Simulation summary

formula & symmetry & case & expt. & functional & remark & result \\
\hline
InVP2I2 & P-6m2 & (0001) biaxial strain, ε∥ = +1%, ε⊥ = 0 & - & PBE+D3(BJ) & - & electronic DOS in a window of about ±0.2 eV centered on the Fermi energy 0.469 states/eV per atom; energy difference ΔE with respect to the unstrained lattice 1.906 meV/atom; mean in-plane stress σ∥ (positive = tensile) 1.258 GPa \\
CaAl2ZrO6 & P4/mmm & - & - & PBE & - & hole effective mass (harmonic mean over directions) 0.782 m₀; modulus of rigidity (Hill average) 132.7 GPa; E_VRH 325.1 GPa; c11 369.4 GPa; c12 117.9 GPa \\
Bi2TiAlO6 & P4/mmm & - & - & MACE-MPA-0 (machine-learned potential) & - & lowest zone-centre optic mode frequency (negative when imaginary) -160.5 cm-1 \\
Fe3CoPd2 & P3m1 & constrained to the Fe3CoMn2 lattice & - & PBEsol & doubtful & net magnetic moment μ 0.4 μB/atom \\
Ga2GeSiO7 & Cm & - & - & PBEsol & doubtful & hole effective mass (harmonic mean over directions) 2.063 m₀ \\
In2GaSb3 & Imm2 & - & - & PET-MAD-S 1.6 (machine-learned potential) & - & modulus of rigidity (Hill average) 23.43 GPa; E_VRH 59.66 GPa; VRH Poisson's ratio 0.273; Vickers hardness HV from an empirical formula 3.538 GPa; longitudinal sound velocity vl (polycrystalline) 3.662 km s⁻¹; S-wave velocity of the polycrystalline material 2.046 km s⁻¹ \\
Sn3S2Te & P-3m1 & - & - & r2SCAN & - & lowest zone-centre optic mode frequency (negative when imaginary) -80.50 cm-1 \\
MgSiN2 & R3m & under biaxial strain of -3% in the (0001) plane & MgSiN2 (Pna21): smallest direct gap = 6.35 eV (film, optical transmittance) & HSE06@PBE & - & calculated Eg (direct) 3.132 eV \\
MoV4P5 & R-3m & 8 GPa & - & PBE & - & electronic DOS in a window of about ±0.2 eV centered on the Fermi energy 0.956 states/eV per atom \\
LiInIr4O8 & F-43m & - & - & PBE & - & electronic DOS in a window of about ±0.4 eV centered on the Fermi energy 0.305 states/eV per atom \\
Ta2TiC3 & Immm & under biaxial strain of -1.5% in the (010) plane & - & WC & - & electronic DOS in a window of about ±0.2 eV centered on the Fermi energy 0.302 states/eV per atom \\
In5AlSb6 & Cm & ε_[010] = +1.5%, uniaxial & - & PET-OMat-S (machine-learned potential) & - & average volume per atom 36 Å³ per atom \\
CuSn2SbBr8 & P4mm & - & - & PET-OMAD-S (machine-learned potential) & doubtful: it includes the strain energy of another functional's geometry & ΔHf -0.5 eV/atom \\
Ge3Si3N8 & Cc & - & - & PBE & - & calculated electronic band gap 3.6 eV \\
InGaMgO4 & R3m & - & - & LDA & - & calculated electronic band gap 1.7 eV \\
Sc5In2N7 & C2/m & - & - & r²SCAN+rVV10 & - & calculated Eg (direct) 1.678 eV \\
Sr2HfSnO6 & I4/m & - & - & AM05 & - & ΔHf -2.9 eV/atom \\
GeS & - & sheet, +0.75% biaxial strain in its plane & - & RPBE & - & E_vac − E_VBM 5.1 eV \\
ordered SrZr0.5Ti0.5O3 & Amm2 & - & - & PBEsol & - & ΔHf -3.3 eV/atom \\
Cu2NiAs2O7 & C2/c & - & - & r2SCAN & - & maximum atom-resolved spin moment 1.630 μ_B \\
D022 TaAl3 & I4/mmm & -1% uniaxial strain along [110] & - & EAM (force field) & - & lowest zone-centre optic mode frequency (negative when imaginary) 108.1 cm-1 \\
tetragonal BaTiO3 & P4mm & under biaxial strain of +2.4% in the (100) plane & - & rigid-ion Morse (force field) & doubtful & lowest zone-centre optic mode frequency (negative when imaginary) 184.2 cm-1 \\
ordered In0.5Ga0.5S & P63mc & - & - & PBE+D3(BJ) & - & electron effective mass 0.16 m₀ \\
orthorhombic Sb2Se3 & Pnma & under biaxial strain of +2% in the (100) plane & - & MACE-MPA-0+D3(BJ) (machine-learned potential) & - & energy difference ΔE with respect to the unstrained lattice 3.905 meV/atom; mean in-plane stress σ∥ (positive = tensile) 1.118 GPa \\
CsMnTlF6 & Imma & - & - & PBE+U & - & ΔHf -2.7 eV/atom \\
cubic CsPbBr3 & Pm-3m & +0.8% uniaxial strain along [111] & unstrained CsPbBr3 (Pnma): hole mass = 0.26 m_e (angle-resolved photoelectron spectroscopy) & PW91 & - & hole effective mass (harmonic mean over directions) 0.173 m₀; energy difference ΔE with respect to the unstrained lattice 0.097 meV/atom; σ (uniaxial, tension positive) 0.095 GPa \\
FePt2Ni9 & P4/mmm & ε_[001] = +1%, uniaxial & - & PBEsol & - & calculated electronic band gap 0.0 eV \\
Ca3PCl3 & Pm-3m & - & - & PBEsol & - & ΔHf -2.1 eV/atom \\
BeHgS2 & R3m & - & - & MACE-MPA-0 (machine-learned potential) & without LO-TO splitting & maximum zone-center phonon frequency (no LO-TO splitting) 558 cm-1 \\
Ga & I-43d & +0.8% uniaxial strain along [111] & unstrained Ga (Cmcm): volume = 18.63 Å³/atom (220 K, diffraction) & PBEsol & - & average volume per atom 18 Å³ per atom \\
La2MgIn9 & P-3m1 & under biaxial strain of +3% in the (0001) plane & - & r²SCAN+rVV10 & - & electronic DOS in a window of about ±0.4 eV centered on the Fermi energy 0.526 states/eV per atom \\
ZrMoN2 & P-3m1 & under biaxial strain of +2% in the (11-20) plane & - & r²SCAN+rVV10 & - & calculated electronic band gap 0.0 eV \\